Simulation summary

Formula	Space group	Case	measured	Functional	Remark	Result
rock-salt GeTe	Fm-3m	-	-	PW91	-	theoretical lowest direct bandgap 0.372 eV
Ag-Cu-Al compound AgCuAl2	P3m1	-	-	GGA-PBEsol	-	softest optical mode frequency at q = 0 (negative if unstable) 76.11 cm-1
ZrO2	P42/nmc	-	band gap 5.8 eV (tetragonal)	HSE06@PBE	-	theoretical VBM–CBM gap 6.06 eV
PTeAsSe2	-	sheet, +6% uniaxial strain in its plane, at right angles to a shortest lattice vector, other dimensions held	-	GGA-PBE	-	E_strain 5.089 meV per atom; 2D uniaxial stress σ (positive in tension) 0.581 N/m
Ni-Cu-Sn compound Ni2CuSn	Pmm2	-	-	r2SCAN+rVV10	-	theoretical VBM–CBM gap 0.00 eV
NbRu2Al	P4/mmm	+1.2% uniaxial strain along [100]	unstrained NbRu2Al (Fm-3m): volume 14.43 Å³/atom (diffraction)	MACE-MPA-0 (machine-learned potential)	-	average volume per atom 15.0 A^3/atom
In3GaTe4	I422	+4.5% biaxial strain in the (001) plane, other dimensions held	-	GGA-PBEsol	-	electron band mass 0.31 m_e
lanthanum oxide (La2O3)	P6/mmm	(0001) in-plane biaxial strain of -2%	unstrained La2O3 (Ia-3): volume 18.62 Å³/atom (diffraction)	r2SCAN meta-GGA	-	average volume per atom 22.1 A^3/atom
half-Heusler TiPtGe	F-43m	+1.6% biaxial strain in the (001) plane, other dimensions held	-	GW (G₀W₀@PBEsol)	-	theoretical lowest direct bandgap 2.068 eV
titanium niobium nitride (Ti3Nb2N5)	R-3m	+1.6% (10-10) biaxial strain, out-of-plane dimension fixed	-	GGA-PBEsol	-	average nearest-neighbor distance 2.138 Å; distance from nitrogen to the closest atom in its first coordination shell 2.104 Å; largest N–ligand distance in the first coordination shell 2.224 Å
ruthenium iridium oxide (RuIrO4)	P-421m	(110) in-plane biaxial strain of +1.5%	-	MACE-MPA-0 (machine-learned potential)	-	E_strain 7.848 meV per atom; average in-plane stress (tensile positive) 7.512 GPa
SnHf2SiO8	I-4m2	-	-	r2SCAN meta-GGA	-	electron band mass 0.58 m_e
SrFCl	P4/nmm	-	bulk modulus 61 GPa	DFT-LDA	-	incompressibility 64 GPa
Pb5SSe4	Immm	uniaxial strain ∥ [001]: +2.4%	-	mBJ	-	theoretical lowest direct bandgap 0.998 eV
As	P63/mmc	-	As (R-3m): volume 21.30 Å³/atom (4 K, diffraction)	PBE+D3(BJ)	-	average volume per atom 19.8 A^3/atom
MoNbS2Se2	P-6m2	(0001) in-plane biaxial strain of -3%	-	rev-vdW-DF2	-	average volume per atom 18.9 A^3/atom
potassium niobium oxide (K3NbO8)	I-42m	(110) in-plane biaxial strain of -2%	-	GGA-PBEsol	-	out-of-plane strain normal to (110) 1.713 %
fluorite-type PbF2	-	-	volume 17.38 Å³/atom (diffraction)	GGA-PBE	-	average volume per atom 17.9 A^3/atom
Sr2PbSnO6	C2/m	on the lattice of Ba2PbSnO6	-	HSE06@PBE	-	theoretical VBM–CBM gap 1.36 eV
Pt-Cd-Sn compound Pt3Cd3Sn2	Pm	(001) in-plane biaxial strain of -2%	-	GGA-PBEsol	doubtful	E_strain 4.994 meV per atom
Zn-Al compound ZnAl2	P-3m1	-	-	vdW-DF2	-	theoretical VBM–CBM gap 0.00 eV
zinc-blende ZnS	F-43m	+3% [110]/[001] shear strain	-	WC	-	E_strain 2.329 meV per atom; tangential stress 1.381 GPa
Cu4ScGa3O8	P-3m1	-	-	SevenNet-l3i5 (machine-learned potential)	-	incompressibility 151 GPa
α-LiFeO2-type InLiO2	-	uniaxial strain ∥ [001]: +2%	-	GGA-PBE	-	softest optical mode frequency at q = 0 (negative if unstable) 108.0 cm-1